We ran r²SCAN on cubic GaPt$_{2}$ [Fm$\bar{3}$m, #225] and found that its average volume per atom is 16.4 Å³ per atom. As measured, GaPt2 (Pmma) has a volume of 14.74 Å³/atom (diffraction). When orthorhombic IrCe$_{4}$O$_{9}$ [Fmmm, #69] is calculated with r²SCAN, the calculated band gap is 0.00 eV. We ran r²SCAN on rhombohedral IrSr$_{2}$O$_{5}$ [R3, #146] and found that its average volume per atom is 14.2 Å³ per atom. When a (011)-oriented surface of orthorhombic OsMoB$_{2}$ [Imm2, #44] is calculated with GGA-PBEsol, the surface energy per unit area is 3.16 J/m². When 6H-AlN is calculated with r²SCAN, the average volume per atom is 10.4 Å³ per atom. When trigonal Pt$_{2}$Ti$_{4}$B$_{9}$ [P3m1, #156] is calculated with r²SCAN, the formation energy from the elements is -0.87 eV/atom. When hexagonal KB$_{3}$C$_{3}$N$_{2}$ [P$\bar{6}$m2, #187] is calculated with r²SCAN, the mass density is 1.56 g/cm^3, the crystal binding energy relative to isolated atoms is 6.38 eV/atom and the N(E$_{F}$) is 0.147 per eV per atom. We ran r2SCAN+U on orthorhombic TaTiFeO$_{6}$ [Ima2, #46] and found that its average volume per atom is 12.1 Å³ per atom. When orthorhombic Cr$_{7}$Al$_{7}$NaSb$_{8}$TeO$_{48}$ [Cmm2, #35] is calculated with r2SCAN+U, the average volume per atom is 10.2 Å³ per atom. When In2SiO5 [C2/c] is calculated with HSE06, the calculated band gap is 3.50 eV. When a (100)-oriented surface of monoclinic Cu$_{3}$Ge$_{2}$Nb$_{2}$O$_{12}$ [C2/m, #12] is calculated with r2SCAN+U (remark: may be polar), the surface energy per unit area is 1.27 J/m². When the (013) surface of BaNi2P4 [Cccm] (no spin) is calculated with r²SCAN, the surface energy per unit area is 0.67 J/m². When a (0001)-oriented surface of hexagonal W$_{7}$Ti$_{2}$CsSi$_{18}$N$_{36}$ [P$\bar{6}$m2, #187] is calculated with r²SCAN, the surface energy per unit area is 0.09 J/m². When monoclinic Sn$_{3}$Pt$_{11}$Rh$_{14}$ [C2/m, #12] is calculated with r²SCAN, the mass density is 15.62 g/cm^3, the crystal binding energy relative to isolated atoms is 5.42 eV/atom and the N(E$_{F}$) is 1.235 per eV per atom. We ran r²SCAN on PbMg8Hf7F48 [Fm-3m] and found that its average volume per atom is 15.7 Å³ per atom. We ran r²SCAN on Co5AlB4 [Pmmm] and found that its average volume per atom is 8.7 Å³ per atom.